| formula | space group | system | theory | remark | result | experiment |
|---|---|---|---|---|---|---|
| Be2YN2Br | P-6m2 | - | DFT (r2SCAN) | - | density of states within about 0.2 eV of the Fermi energy 0.306 states/eV per atom | - |
| Si2GeP3 | - | 2D slab | DFT (r2SCAN) | doubtful: the result may have an error that comes from the set-up or the analysis | conduction band minimum below the vacuum level 3.95 eV | - |
| Sc3InGa4N8 | P1 | - | SCAN | - | calculated E_gap 2.50 eV | - |
| VCoNiSi3 | R3m | - | PW91 | doubtful: it includes the strain energy of another functional's geometry | formation enthalpy -0.38 eV per atom | - |
| WMoTe4 | Cm | - | DFT (PBE) | - | calculated E_gap 0.82 eV | - |
| ZrSn2SeS5 | - | 2D slab | DFT (PBEsol) | - | hole effective mass (harmonic mean over directions) 0.399 m_e; mixing energy relative to isostructural ZrSn2S6 and ZrSn2Se6 sheets -5.501 meV/atom | - |
| 2H-SnS2 | P-3m1 | sheet, 2 layers | r²SCAN+rVV10 | - | hole effective mass (harmonic mean over directions) 0.447 m_e | - |
| NaHS | P21/m, #11 | neutral H self-interstitial (H_i), 36-atom cell, μi = μi(pure element) | DFT (r2SCAN) | - | energy of formation 2.06 eV | - |
| La2Ni2In | P4/mbm, #127 | - | DFT (PBE) | - | cell volume per atom 22.8 Å^3/atom | - |
| Cd2Zn2S3Te | Pmm2 | neutral Cd vacancy (next to 2 S and 2 Te), 32-atom cell, from the pure elements | DFT (PBE) | - | energy of formation 1.80 eV | - |
| NaCu2 | Fd-3m, #227 | Zr dopant on a Na site (Zr_Na), 1 out of 8 | r²SCAN+SOC | - | density of states within about 0.4 eV of the Fermi energy 0.363 states/eV per atom | - |
| LaB2O4Cl | P-1, #2 | - | DFT (PBEsol) | - | cell parameter a 4.230 Å; unit cell dimension b 6.588 Å; lattice constant c 8.095 Å | a = 4.235, b = 6.622, c = 8.193 Å (diffraction, on the paper's own axes) |
| ilmenite CdTiO3 | R-3, #148 | (10-11) surface plane, 8.7 Å thick | DFT (PBEsol) | - | ionization energy 6.22 eV | - |
| In3Sn2 | C2/m, #12 | (1 1 0) surface plane, 13.8 Å thick | DFT (PBE) | - | work function Φ 3.94 eV | - |
| GeSc2Te4 | I-4m2, #119 | Al dopant on a Ge site (Al_Ge), 1 out of 5 | DFT (r2SCAN) | - | substitution energy E_sub -0.24 eV | - |
| CdZnNCl | R3m, #160 | (11-20) surface plane, 3.5 Å thick | PBE+D3 | - | calculated E_gap 1.76 eV | - |
| W2Mo2Se3STe4 | - | 2D slab | DFT (PBEsol) | doubtful | ionization energy 5.58 eV | - |
| α-GeSe | Pnma | sheet, 4 layers | DFT (PBEsol) | - | ionization energy 4.58 eV | GeSe (orthorhombic (GeS-type, Pnma)): ionisation energy = 5.47 eV (photoemission) |
| MgSiAs2 | - | (11-20) thin film, thickness t ≈ 10 Å (ordered-cell indices) | DFT (PBEsol) | - | conduction band minimum below the vacuum level 4.31 eV | - |
| Y3TlZnP4 | P-43m, #215 | neutral Y vacancy (V_Y), simulation box of 36 atoms | DFT (PBE) | - | mean radial displacement of the defect's first coordination shell (positive outward) 0.243 Å; maximum atomic displacement in the host lattice 0.253 Å | - |
| TiTaAl4 | Imma, #74 | Ge dopant on an Al site (Ge_Al) (site 2 of 4), 1 out of 16 | PET-MAD-S 1.6 (machine-learned potential) | - | substitution energy E_sub 0.35 eV | - |
| GeSb2Se4 | R3m, #160 | - | DFT-LDA | doubtful | calculated minimum direct energy gap 0.226 eV | - |
| NbSiC2 | R3m, #160 | - | SevenNet-l3i5 (machine-learned potential) | - | K0 190 GPa | - |
| MgV2O6 | C2/m | (010) surface, 5.2 Å film | DFT (PBE) | - | calculated minimum direct energy gap 2.532 eV | - |